A neutral F interstitial in PbSi3O8 (C2) (24-atom cell) was studied in PBEsol, where its calculated widest DOS gap near the Fermi level E_F equals 3.256 eV and its calculated gap between the highest occupied and lowest unoccupied levels equals 0.716 eV.
The P_As× defect in AsGa₂In₂P₃ (R3m) (32-atom supercell, referenced to the pure elements) was studied in r²SCAN+D4 (remark: doubtful: it includes the strain energy of another functional's geometry), where its defect formation enthalpy ΔH_f equals -0.15 eV.
The (11-20) surface of CaMgSi (P-6m2) (6.9 Å film) was studied in PBEsol, where its work function Φ equals 3.73 eV.
Within PBEsol, Ge substituting for Si in Cr3Si (Pm-3n) (1 in 8) is found to have a N(E) within ~0.4 eV of E_F of 0.683 states/eV per atom.
Al₂AsGa₃PSb₃ (Cm) was studied in PBE, where its E_f equals -0.25 eV atom⁻¹.
Within PBE+D3(BJ), a sheet of NbWSe3S (Cm) (2 layers) is found to have an average nearest-neighbour interatomic distance of 2.491 angstrom, a distance between the outermost atomic planes of 9.614 angstrom and an average interlayer distance d of 6.196 angstrom.
Within r2SCAN, the (11-20) surface of HfZrSe4 (R-3m) (9.9 Å film) is found to have a work function Φ of 4.88 eV.
Within PBE+D3(BJ), the Cd_Al defect in InAlP₂ (indium aluminum phosphide) (P4̄m2) (substituted fraction x = 1/8) is found to have a calculated widest DOS gap near the Fermi level E_F of 1.425 eV and a calculated gap between the highest occupied and lowest unoccupied levels of 0.000 eV. As measured, Al0.5In0.5P (alloy, F-43m) has a smallest direct gap of 2.69 eV (film, 5 K).
Within PBEsol, a (110)-oriented GeO₄Si surface (C222₁) (15.0-Å-thick slab) is found to have an EA of 4.09 eV.
a (001)-oriented orthorhombic platinum silicide surface (Pnma) (8.9-Å-thick slab) was studied in PBE (remark: doubtful: it includes the strain energy of another functional's geometry), where its surface energy per unit area equals 1.43 J/m².
Pt2Mo-type VNi2 (Immm) was studied in PBEsol, where its mean atomic volume equals 11.0 Å3/atom. In experiments on it, the volume is 11.57 Å³/atom (diffraction).
Within PBE, the (100) face of LaMnFeGe₂ (lanthanum manganese iron germanide) (I4̄m2) (4.1-Å-thick slab) is found to have a calculated electronic band gap of 0.00 eV.
The (11-20) surface of In2GaSb3 (P3m1) (6.8 Å film) was studied in r2SCAN (remark: doubtful: it includes the strain energy of another functional's geometry), where its surface energy per unit area equals 0.48 J/m².
Within optB88-vdW, the V_Ta× defect (site 2 of 2) in Ta₃NbS₈ (tantalum niobium sulfide) (C2/m) (24-atom supercell, referenced to the pure elements) (remark: doubtful: it includes the strain energy of another functional's geometry) is found to have a defect formation enthalpy ΔH_f of 4.63 eV.
Within PET-OMat-S (machine-learned potential), Na₆SSe₃Zn (P6₃mc) is found to have a Debye temperature from elastic constants of 226.8 K.
a (101̄0)-oriented tungsten mononitride surface (P6₃mc) (10.0-Å-thick slab) was studied in PBE (remark: doubtful: it includes the strain energy of another functional's geometry), where its surface energy per unit area equals 0.73 J/m².